Computed values

Rb<sub>2</sub>Mg<sub>2</sub>H<sub>4</sub>ClF (space group I4/mmm, No. 139) | r2SCAN | V/N: 16.1 A^3/atom
HfZr<sub>2</sub>S<sub>6</sub> (space group C2/m, No. 12) | r²SCAN+D3(BJ) | V/N: 22.6 A^3/atom
TaNi2B4 (space group Immm) | PBEsol | V/N: 8.5 A^3/atom
Cs<sub>3</sub>RbAuI<sub>2</sub>Cl (space group Pm, No. 6) | r2SCAN | V/N: 50.0 A^3/atom
SrAl<sub>2</sub> (space group P6/mmm, No. 191) | PBEsol | V/N: 25.6 A^3/atom
Pb<sub>4</sub>SnS<sub>4</sub>Se (space group R-3m, No. 166) | HSE06 | V/N: 26.7 A^3/atom
3R-WSe<sub>2</sub>, biaxial ε<sub>∥</sub> = +1%, (0001) plane | rev-vdW-DF2 | V/N: 20.9 A^3/atom [experiment: unstrained WSe2 (P63/mmc): volume 20.15 Å³/atom (diffraction)]
Fe<sub>2</sub>PdPt (space group I-4m2, No. 119) | BEEF-vdW | V/N: 14.2 A^3/atom